First-principles data

With DFT (PBEsol), we obtain for Heusler AlRu₂Ti (space group Fm3̄m) a heat of formation of -0.7 eV atom⁻¹.
With DFT (PBE), we obtain for GeSn (space group R3̄m) a lattice parameter along the a axis of 4.386 Å, a lattice constant c of 21.77 Å, a ρ of 5.256 g/cm3, an average nearest-neighbor distance of 2.658 Å and a shortest distance between non-H atoms of 2.632 Å.
Calculations on a two-dimensional crystal of BiSbSeTe₂ (space group R3m) (1-layer slab) with HSE06 hybrid DFT yield a calculated Eg (direct) of 1.336 eV.
Experiment gives LiTaO3 (rhombohedral, R3c) a formation enthalpy of -2.935 eV/atom (powder, 298 K, oxide melt solution calorimetry with thermochemical cycle). Calculations on ilmenite-type lithium tantalate with DFT (PBE) yield a heat of formation of -2.7 eV atom⁻¹.
With DFT-LDA, we obtain for a sheet of Al2SeS (space group R3m) (2 layers) (remark: doubtful) an EA of 4.2 eV.
Calculations on Ge₃Si₂Sn (space group Pmn2₁) with DFT (PBE) (remark: doubtful: the gap is so narrow that the bands may be inverted) yield an orientationally averaged effective hole mass (harmonic average) of 0.045 m₀.
With DFT (PBEsol), we obtain for a neutral Ga-on-Te antisite (GaTe) in GaInTe₂ (space group R3̄m) (cell size N_atoms = 28) a DOS within ~0.4 eV of EF of 0.354 states/eV per atom.
Calculations on a Mg-on-Al substitution (MgAl) in AlAsInP (space group Pmm2) (on 1 of 8 sublattice sites) with LAK yield a calculated maximum gap around the Fermi energy of 1.865 eV and a calculated HOMO-LUMO gap of 0.000 eV.
Calculations on a Pd-on-Co substitution (PdCo) (site 3 of 4) in Co₄Fe₃ (space group I4mm) (25% Pd doping) with DFT (PBEsol) yield a highest spin magnetic moment among all atomic sites of 2.710 μ_B.
Calculations on GePt₂Si(010) (space group P2₁/m) (t_film = 7.4 Å) with DFT (PBE) yield a γ_surf of 1.2 J m⁻².
Experimentally, SiO2 (amorphous) has an ionisation energy of 9.4 eV. With HSE06@PBE, we obtain for the (001) surface of stishovite (SiO2) (space group P42/mnm) (5.4 Å film) an IP of 9.3 eV.
With HSE06+D3(BJ), we obtain for the (11-20) surface of Cd2ZnS3 (space group P3m1) (4.1 Å film) a calculated Eg (direct) of 3.305 eV.
In experiments on YVO4 (I41/amd), the band gap is 3.8 eV. With HSE06 hybrid DFT, we obtain for wakefieldite (yttrium orthovanadate) a calculated bandgap of 4.5 eV.
With HSE06 hybrid DFT, we obtain for a Mg-on-Li substitution (MgLi) in H₃Li₂Rb (space group P3̄m1) (on 1 of 8 sublattice sites) (remark: doubtful) a total magnetization of the cell of 0.000 μ_B and a highest spin magnetic moment among all atomic sites of 0.000 μ_B.
Calculations on a two-dimensional crystal of zirconium ditelluride (space group P3̄m1) (1-layer slab) with PBE+D3(BJ) yield a DOS within ~0.2 eV of EF of 0.346 states/eV per atom.
With r2SCAN meta-GGA, we obtain for a two-dimensional crystal of S₇SeW₄ (space group R3m) (1-layer slab) (remark: doubtful: it includes the strain energy of another functional's geometry) a heat of formation of -0.9 eV atom⁻¹.
Calculations on hexagonal diamond tin(0001) (space group P6₃/mmc) (H-passivated thin film, t = 15.4 Å) with DFT (PBE) yield a nucleus-to-nucleus film thickness excluding hydrogen atoms of 12.39 Å and a shortest distance between non-H atoms of 2.856 Å.
Calculations on a neutral N vacancy (site 2 of 4) in α-Si3N4 (space group P31c) (28-atom cell) with r2SCAN meta-GGA yield a total magnetization of the cell of 1 μ_B and a highest spin magnetic moment among all atomic sites of 0.112 μ_B.
Calculations on C₂GeSn(112̄0) (space group R3m) (t_film = 6.8 Å) with WC yield a DOS within ~0.2 eV of EF of 0.179 states/eV per atom.
Calculations on a neutral Mn-on-Li antisite (MnLi) in Li₂MgMn₃O₈ (space group R3̄m) (28-atom host supercell, chemical potentials taken from the elemental phases) with DFT (PBE) yield an E_f of 1.6 eV.
Calculations on Nb substituting for Re in ReO3 (space group P6322) (under +1.5% of biaxial strain in the (0001) plane, 1 in 6) with PBE+U yield a DOS within ~0.4 eV of EF of 0.253 states/eV per atom.
With DFT (PBEsol), we obtain for Ti3CN2 (space group P-3m1) a volume per atom of 10 A^3/atom.
With DFT-LDA, we obtain for In₂Ni₃Sb₂(010) (space group Cm) (t_film = 6.1 Å) a DOS within ~0.2 eV of EF of 0.624 states/eV per atom.
With DFT (PBE), we obtain for scheelite-type calcium molybdate(001) (t_film = 8.7 Å) a γ_surf of 0.4 J m⁻².